* O5Pr2Ru (P4/n, tetragonal): r2SCAN cell volume per atom 14.2 Å³ per atom
* AsCd2FSe4 (P1, triclinic): r2SCAN+rVV10 cell volume per atom 26.2 Å³ per atom
* Fe3Ge (Pm-3m, cubic): r2SCAN+rVV10 cell volume per atom 12.2 Å³ per atom; vs expt.: Fe3Ge (P63/mmc): volume 12.21 Å³/atom (diffraction)
* CuTi2Zn3 (P63/mmc, hexagonal): r2SCAN cell volume per atom 14.4 Å³ per atom